{"formula": "chalcopyrite cadmium tin arsenide", "sg": "I-42d, tetragonal", "xc": "optB88-vdW", "calculated E_gap [eV]": 0.00, "experiment": "band gap 0.26 eV (chalcopyrite, 298 K)"}
{"formula": "table salt", "case": "+3% uniaxial strain along [111], other dimensions held", "xc": "HSE06@PBE", "calculated E_gap [eV]": 6.33, "experiment": "unstrained NaCl (Fm-3m): band gap 8.8 eV (single crystal, approximate, from Wannier-Mott exciton series limit)"}
{"formula": "SrC2N2S2", "sg": "C2/c, monoclinic", "case": "-2.4% uniaxial strain along [010], other dimensions held", "xc": "PBE", "calculated E_gap [eV]": 3.64}
{"formula": "Au2BiInO4", "sg": "P-3m1", "xc": "HSE06", "calculated E_gap [eV]": 1.45}
{"formula": "Zr3SnO8", "sg": "I-42m", "xc": "GLLB-SC", "calculated E_gap [eV]": 6.42}
{"formula": "hafnium orthosilicate", "sg": "Cmmm, orthorhombic", "case": "at 6 GPa", "xc": "GW (G0W0@PBE)", "calculated E_gap [eV]": 3.80, "experiment": "HfSiO4 (amorphous) at ambient pressure: band gap 6.0 eV"}
{"formula": "silver tungsten oxide", "sg": "Fd-3m, cubic", "xc": "HSE06@PBE", "calculated E_gap [eV]": 3.23, "experiment": "band gap 3.21 eV (powder, diffuse reflectance)"}
{"formula": "LaBaAgTeO6", "sg": "F-43m, cubic", "xc": "HSE06@PBE", "calculated E_gap [eV]": 2.28}
{"formula": "LiZnSb", "sg": "P4/nmm", "xc": "rev-vdW-DF2", "calculated E_gap [eV]": 0.00}
{"formula": "Al3Ga3AsP5", "sg": "P1, triclinic", "case": "+1.5% shear strain between [100] and [001]", "xc": "HSE06@PBE", "calculated E_gap [eV]": 2.17}
{"formula": "Bi3Sb", "sg": "Pm, monoclinic", "xc": "HSEsol", "calculated E_gap [eV]": 0.00}
{"formula": "NaIO2Br2", "sg": "Cmcm, orthorhombic", "xc": "HSE06@PBE", "calculated E_gap [eV]": 2.99}